Computed values

TiTaTe4 in No. 164 by r²SCAN+rVV10 → incompressibility 33 GPa
Zn(C4H6N2)(HPO3) in P212121 by HSE06 → calculated band gap Eg 6.04 eV
B2 HfCo in Pm-3m by r2SCAN → calculated density 12.45 g/cm³, formation energy with respect to competing phases -176 meV atom⁻¹, crystal binding energy relative to isolated atoms 5.99 eV/atom, total DOS at the Fermi energy 0.38 per eV per atom
SbSiTe3 in No. 148, (0001) facet by HSE06, as a correction to r²SCAN+rVV10 → IP (HSE06) 4.37 eV, E_vac − EC (HSE06) 3.66 eV
ordered MgSe0.2S0.8 in No. 166 by r2SCAN → formation energy -1.62 eV/atom
V2Mo2C3 in No. 12 by PBEsol → formation energy -0.38 eV/atom
zinc-blende GaN in F-43m by derived from a search for surface states (r²SCAN) → surface-to-bulk band gap ratio (semilocal DFT) 90 %
FeCo4Al3 in No. 229 by r2SCAN → maximum on-site magnetic moment 2.85 μ_B, μ0M 0.65 T, magnitude of the spin polarisation P at the Fermi energy 98 %, energy advantage of parallel spin alignment over the best alternative arrangement 52 meV per magnetic atom
GdNi4B in No. 191, (10-11) facet by r2SCAN → surface energy γ 2.09 J/m2
HfWN2 in Pnma by r2SCAN → total magnetic moment per atom 0.00 μB per atom
orthorhombic perovskite BaHfS3 by r²SCAN+rVV10 → formation energy -2.16 eV/atom
filled β-Mn-type Mo3Ni2N by r2SCAN → incompressibility 295 GPa [expt.: bulk modulus 330 GPa (powder, X-ray diffraction in a diamond anvil cell)]
Nb3Ni in Fm-3m by r²SCAN+rVV10 → total magnetic moment per atom 0.00 μB per atom
LuAlO3 perovskite by PBE0 → calculated smallest direct band-gap energy Eg,dir 8.48 eV, calculated band gap including spin-orbit coupling 8.45 eV, calculated density 8.36 g/cm³, formation energy with respect to competing phases 14 meV atom⁻¹ [expt.: density 8.34 g/cm³ (perovskite, single crystal)]
La4Zn2N in C2/m by r2SCAN (remark: another defect is cheaper) → lowest antisite pair formation energy 1.84 eV
Ho2InSe in Cmcm by r2SCAN → shear modulus μ 39 GPa, Young's modulus E 100 GPa
marcasite-type RuAs2 in Pnnm by r²SCAN+rVV10 → donor level depth EC − ED (hydrogenic model) 12.5 meV, orbit radius of a donor electron in the hydrogenic model 18.0 angstrom, total (electronic + ionic) dielectric constant ε0 for screening of a point charge 31.2
Si2BAs in No. 122, (1 1 1) facet by r²SCAN+rVV10 (remark: may be polar) → surface energy γ 1.80 J/m2
Ca3Au2Bi2 in Cmmm, (041) surface by r2SCAN → surface energy γ 0.66 J/m2
rock-salt NdSe by r²SCAN+rVV10 → incompressibility 82 GPa
Cu16TaP15N32 in No. 82 by r²SCANh → formation energy -0.33 eV/atom
A15 Nb3Al in No. 223, (2 2 1) facet by r2SCAN → work function Φ 3.91 eV
Hf2TiN in P63/mmc, (10-10) surface by r2SCAN (remark: on (10−10), O next to Ti, H to Hf and Ti) → r2SCAN E_act for H2O_ads dissociation 0.20 eV, energy of the H2O dissociation transition state with the r2SCAN functional -0.912 eV
CuAu-ordered In0.5Ga0.5Sb in No. 115, (1 0 0) facet by RPBE (remark: relaxed again to a volume 9% larger than its try's) → H adsorption energy (RPBE) 0.78 eV, ΔE_ads(OH) at the RPBE level 0.48 eV, ΔE_H* − ΔE_OH* from RPBE 0.29 eV